Within DFT (r2SCAN), CaBi6S4 (P-3m1) is found to have an atomic volume of 30 A^3/atom.
Within hybrid DFT (HSE06), NiTi₃O₇ (No. 11) (spin-unpolarized) is found to have an atomic volume of 13 A^3/atom.
Within r2SCAN+rVV10, Cu2Mg2Hg3CdGa2Te10 (C2) is found to have an atomic volume of 31 A^3/atom.
SmNiH₃ (No. 63) was studied in DFT (r2SCAN), where its atomic volume equals 10 A^3/atom.
HoAu (No. 63) was studied in DFT (r2SCAN), where its atomic volume equals 23 A^3/atom. When HoAu (Pm-3m) is measured, the volume is 22.20 Å³/atom (diffraction).
Within DFT (r2SCAN), TiSn3O8 (Pmm2) (no spin) is found to have an atomic volume of 12 A^3/atom.
gallium niobate (GaNbO₄) (No. 13) was studied in hybrid DFT (HSE06), where its atomic volume equals 11 A^3/atom. As measured, GaNbO4 (C2) has a volume of 12.59 Å³/atom (diffraction).
rock-salt MgSe (Fm-3m) was studied in hybrid DFT (HSE06), where its atomic volume equals 20 A^3/atom.
NaNpO₄ (No. 12) was studied in r2SCAN+U, where its atomic volume equals 14 A^3/atom.
Within DFT (r2SCAN), calcium metagermanate wollastonite (No. 2) is found to have an atomic volume of 14 A^3/atom. In experiments on CaGeO3 (P-1), the volume is 14.31 Å³/atom (diffraction).
HfTiNb₂ (No. 216) was studied in DFT (r2SCAN), where its atomic volume equals 19 A^3/atom.
Ra7BaPd2Te2 (P3m1) was studied in r2SCAN+rVV10, where its atomic volume equals 52 A^3/atom.
As₂Te₂Se (No. 166) was studied in rev-vdW-DF2, where its atomic volume equals 27 A^3/atom.
Cu2BeSiTe4 (I-4) was studied in r2SCANh, where its atomic volume equals 25 A^3/atom.
Within r2SCAN+rVV10, Hg₃TeSe₂ (No. 9) is found to have an atomic volume of 31 A^3/atom.
Within r2SCAN+rVV10, Na2WO4 (Fd-3m) is found to have an atomic volume of 13 A^3/atom. Measurements on it find a volume of 13.59 Å³/atom (298 K, diffraction).